Computed values

Task: estimate the r2SCAN result for Cu2Nb8O21 in C2/m.
Answer: V/N 11.0 Å³ per atom
In the lab, it shows a volume of 10.94 Å³/atom (223 K, diffraction).

Q: What does r2SCAN give for Nb5Pd4P4 in I4/m?
A: The V/N is 15.0 Å³ per atom.
As measured, Nb5Pd4P4 (I4/m) has a volume of 14.86 Å³/atom (295 K, diffraction).

Task: estimate the r²SCAN+rVV10 result for a disordered solid solution of CdTe0.375Se0.625 in P6_3mc.
Answer: V/N 30.6 Å³ per atom

Task: estimate the r²SCAN+rVV10 result for PaOI2 in R3m.
Answer: V/N 27.1 Å³ per atom

Task: estimate the r²SCAN+U+rVV10 result for Mn3FeO8 in R-3m.
Answer: V/N 10.4 Å³ per atom

Task: estimate the r²SCAN+rVV10 result for Ba2CuZn in P6_3/mmc.
Answer: V/N 36.9 Å³ per atom

Task: estimate the r2SCAN result for V2RhC in P6_3/mmc.
Answer: V/N 11.4 Å³ per atom

Task: estimate the r²SCAN+U result for a disordered solid solution of Dy0.5Gd0.5VO3 in Pnma (remark: One of its two starts of the spins gave no result, and may have been far lower, so its energies are only upper limits).
Answer: V/N 11.3 Å³ per atom

Q: What does r2SCAN give for delafossite CuGaO2 in R-3m?
A: The V/N is 10.9 Å³ per atom.
In experiments on it, the volume is 11.32 Å³/atom (diffraction).

Q: What does r²SCAN+U give for a random alloy of CaV0.375Zr0.625O3 in Pnma?
A: The V/N is 12.2 Å³ per atom.

Task: estimate the r2SCAN result for In4Sn3O12 in P1.
Answer: V/N 12.2 Å³ per atom

Q: What does r²SCAN+rVV10 give for 4Hc-TaSe2 in P63mc?
A: The V/N is 22.3 Å³ per atom.
Experiment gives TaSe2 (P63mc) a volume of 21.75 Å³/atom (diffraction).

Q: What does r2SCAN give for Heusler Pd2MnGe in Fm-3m?
A: The V/N is 14.8 Å³ per atom.

Task: estimate the r²SCAN+U result for a disordered solid solution of Gd0.125Y0.875TiO3 in Pnma.
Answer: V/N 11.7 Å³ per atom

Q: What does r2SCAN give for D019 MoIr3?
A: The V/N is 14.4 Å³ per atom.
When MoIr3 (P63/mmc) is measured, the volume is 14.29 Å³/atom (diffraction).

Q: What does r2SCAN give for FeNb4S8 in P6_3/mmc?
A: The V/N is 18.2 Å³ per atom.